DFT results

cubic ZrV3C4 (space group Pm-3m, cubic) by DFT-PBEsol → ν_VRH 0.216, longitudinal sound speed in the polycrystalline material 9.440 km s⁻¹, transverse elastic wave velocity in the polycrystal 5.682 km s⁻¹, θD^el 874.7 K
tetragonal Rb4SSe (space group P4/mmm, tetragonal) by DFT (r2SCAN) → average volume per atom 41 Å³ per atom
MgTiRhAl (space group F-43m) by DFT-PBEsol → directionally averaged long-wavelength refractive index 4.861, extraordinary minus ordinary refractive index 0.000
Ti2Pt2GeSn (space group R3m) by DFT (r2SCAN) → total (electronic + ionic) dielectric constant 23
cubic Cs2AuCl (space group Fm-3m, cubic) by HSEsol → B0 15 GPa
V3Cu2 (space group I4/mmm), at 6 GPa by DFT-PBEsol → lowest q = 0 optical phonon frequency ν_opt (minus sign if imaginary) 158.2 cm^-1
rhombohedral Sr2BiSbO6 (space group R-3, rhombohedral) by hybrid DFT (HSE06) → average volume per atom 15 Å³ per atom
NaPdPS4 (space group I4/mcm) by HSE12 → average volume per atom 24 Å³ per atom; vs experiment: volume = 23.33 Å³/atom (diffraction)
W (space group Ibam) by r2SCAN+SOC → theoretical VBM–CBM gap 0.0 eV; vs experiment: W (Im-3m): band gap = 0 eV (a metal, no gap)
YCuAg3Zn2 (space group Fmm2) by GAM → formation enthalpy 0.0 eV per atom
tetragonal PbAg2Se2 (space group I4/mmm, tetragonal) by MS2 (remark: doubtful: the gap is so narrow that the bands may be inverted) → harmonic average of the effective mass of holes over crystal directions 0.235 mₑ
tetragonal NbRh2Al (space group P4/mmm, tetragonal) by DFT (r2SCAN) → average volume per atom 14 Å³ per atom
Cs2KNaOI2 (space group Immm), +2.4% biaxial strain in the (001) plane by N12 → average high-frequency dielectric constant 3.047, directionally averaged long-wavelength refractive index 1.746
rhombohedral Cd3Sb2S4Te2 (space group R-3m, rhombohedral) by BEEF-vdW → harmonic average of the effective mass of holes over crystal directions 0.660 mₑ
cubic TiMo3 (space group Fm-3m, cubic) by PET-OMAD-S (machine-learned potential) → B0 215 GPa
monoclinic Mg2SnGeN4 (space group Pc, monoclinic) by PET-OMAD-S+D3(BJ) (machine-learned potential) → transverse elastic wave velocity in the polycrystal 3.786 km s⁻¹, θD^el 540.9 K
tetragonal LiAgGa2Te4 (space group I-42m, tetragonal) by PET-OMAD-S+D3(BJ) (machine-learned potential) → Voigt–Reuss–Hill shear modulus 14.02 GPa, E_VRH 37.82 GPa, C11 53.97 GPa, C12 34.92 GPa, C13 35.70 GPa, C33 54.09 GPa
Sc2Ni2Sn (space group Cmmm) by PBEsol+DMFT → maximum long-time d-shell magnetic moment in the paramagnetic phase 0.048 μB, maximum instantaneous local moment of a d shell 0.992 μB, quasiparticle mass renormalisation 1.105
hexagonal TiCd2 (space group P6/mmm, hexagonal) by DFT (LDA) → D(E) averaged from about 0.2 eV below to about 0.2 eV above EF 0.923 states/eV per atom, average Fermi velocity 2.994 10⁵ m/s, Voigt–Reuss–Hill shear modulus 51.39 GPa, E_VRH 133.2 GPa, C11 197.3 GPa, C12 90.86 GPa
orthorhombic Ge2ZrTiO8 (space group Cmm2, orthorhombic) by hybrid DFT (HSE06) → theoretical VBM–CBM gap 3.6 eV
hexagonal HfTaB4 (space group P6/mmm, hexagonal) by AM05 → D(E) averaged from about 0.2 eV below to about 0.2 eV above EF 0.212 states/eV per atom
orthorhombic CaCu (space group Cmcm, orthorhombic), on the lattice of SrCu by BEEF-vdW (remark: without LO-TO splitting) → ω_max(Γ) 143 cm^-1
monoclinic Ti2MoAl2 (space group C2/m, monoclinic) by DFT-PBEsol → B0 138 GPa
rhombohedral Pb3Zn2S3Te2 (space group R3m, rhombohedral), on the lattice of Pb3Cd2S3Te2 by DFT-PBEsol (remark: doubtful: the gap is so narrow that the bands may be crossed or inverted) → theoretical VBM–CBM gap 0.1 eV